Simulation summary

* CsSnIBr2 (space group P4/mmm, #123), -2% strain applied along the [110] axis: r2SCAN average transverse strain 0.651 %
* tetragonal BaTiO3, under an applied pressure of 2 GPa: rigid-ion Morse (force field) (remark: doubtful; without LO-TO splitting) top zone-centre optical mode 654 1/cm [expt.: BaTiO3 (P4mm) at ambient pressure: highest zone-centre phonon = 515 cm⁻¹ (single crystal, Raman)]
* rock-salt HfN (space group Fm-3m), +1.5% biaxial strain in the (001) plane, other dimensions held: PBEsol theoretical energy band gap 0.00 eV [expt.: unstrained HfN (Fm-3m): band gap = 0 eV (a metal, no gap)]
* Ti2SiGeN4O2 (space group P1, #1), -0.5% (001) biaxial strain: PBE theoretical smallest direct gap 2.590 eV
* Sr2CoGa3 (space group P63/mmc, #194): PBE formation energy -0.28 eV/atom
* Zr5CuPb3 (space group P63/mcm, #193), under an applied pressure of 0.5 GPa: EAM (force field) (remark: doubtful: it relaxed to a cell whose proportions differ from the given one's by over 8%; without LO-TO splitting) top zone-centre optical mode 229 1/cm
* LaCrTeO6 (space group P-31c, #163): PBE+U formation energy -2.56 eV/atom
* GeInSbTe4, 2D slab: LDA (remark: doubtful: it includes the strain energy of another functional's geometry) formation energy -0.11 eV/atom